Simulation summary

Rb2PbTe2 (Ibam), -0.75% biaxial strain in the (001) plane by HSE06 hybrid DFT → average volume per atom 47.4 Å^3/atom
TiTaGe (I4/mmm) by GGA-PBEsol → average volume per atom 16.7 Å^3/atom
ScAuIn5 (P4/mmm, no. 123), -3% uniaxial strain along [001] by GGA-PBEsol → average volume per atom 22.7 Å^3/atom
ZrCu4Cd (F-43m, no. 216) by GGA-PBEsol → average volume per atom 14.0 Å^3/atom
Ru4PtNi (P3m1, no. 156) by r2SCAN+rVV10 → average volume per atom 13.3 Å^3/atom
Sc6HfZr (Pmm2, no. 25) by MACE-MPA-0 (machine-learned potential) → average volume per atom 23.3 Å^3/atom
MgTa2O6 (magnesium ditantalate) (Cmmm, no. 65) by PET-OMat-S (machine-learned potential) → average volume per atom 11.8 Å^3/atom; vs expt.: MgTa2O6 (P42/mnm): volume = 11.38 Å³/atom (diffraction)
Sc3AlGaN5 (Imm2, no. 44) by GGA-PBEsol → average volume per atom 10.4 Å^3/atom
Co3Pd5 (P4/mmm), -1.5% biaxial strain in the (001) plane by DFT-LDA → average volume per atom 12.6 Å^3/atom
In2Si2O7 (P21/m), -0.75% uniaxial strain along [100] by PET-OMat-S (machine-learned potential) → average volume per atom 12.3 Å^3/atom; vs expt.: unstrained In2Si2O7 (C2/m): volume = 11.89 Å³/atom (300 K, diffraction)
KAlSe2 (I-42d), at 4 GPa by WC → average volume per atom 24.7 Å^3/atom
CsNa2P (Fm-3m) by DFT-LDA → average volume per atom 25.3 Å^3/atom
Pb3CdSSe3 (P4mm, no. 99), +1% biaxial strain in the (001) plane by DFT-LDA → average volume per atom 25.9 Å^3/atom
WRhNi2 (I4/mmm, no. 139) by MACE-MPA-0 (machine-learned potential) → average volume per atom 13.0 Å^3/atom
rutile vanadium(IV) oxide (P42/mnm, no. 136), -1.5% uniaxial strain along [110] by GGA-PBEsol → average volume per atom 9.5 Å^3/atom; vs expt.: unstrained VO2 (P42/mnm): volume = 9.77 Å³/atom (diffraction)
Hf2PdN (Cmcm, no. 63), +2% uniaxial strain along [100] by MACE-MPA-0 (machine-learned potential) → average volume per atom 15.0 Å^3/atom
GeSc4Se7 (P-3m1, no. 164), +0.75% uniaxial strain along [11-20] by r2SCAN+rVV10 → average volume per atom 24.1 Å^3/atom
D019 Co3Mo by EAM (force field) → average volume per atom 12.2 Å^3/atom; vs expt.: volume = 11.69 Å³/atom (diffraction)
BaCaHgP2 (Cmc21, no. 36) by GGA-PBEsol → average volume per atom 25.5 Å^3/atom
G-phase MnAl12, at 20 GPa by GGA-PBEsol → average volume per atom 13.5 Å^3/atom
CaAuF5 (P-1, no. 2) by GGA-PBEsol → average volume per atom 17.5 Å^3/atom
CaBiS2Br (C2/m, no. 12) by r2SCAN meta-GGA → average volume per atom 27.7 Å^3/atom
Fe2ZnAl (I4/mmm, no. 139), no spin by r2SCAN meta-GGA → average volume per atom 11.8 Å^3/atom
Sc5FePd4 (P4/mmm) by MS0 → average volume per atom 17.3 Å^3/atom